DFT results

AgInTe2 [I-42d] by r2SCAN+rVV10 → magnetic moment per atom 0.00 μB/atom
ScZn2Si2 [I4/mmm], no spin by r²SCAN → density ρ 4.74 g/cm^3, E_coh per atom 3.48 eV per atom, N(E_F) 0.37 per eV per atom
FeZrOF5 [Cmc21] by GGA-PBE → density ρ 3.19 g/cm^3, ΔE vs. competing phases 24 meV/atom, E_coh per atom 5.43 eV per atom
Ag3SbS3 [R3] by r2SCAN+rVV10 → formation energy -0.09 eV per atom; vs lab value: Ag3SbS3 (R3c): formation enthalpy = -141 kJ/mol (powder, 298 K, EMF with solid electrolyte)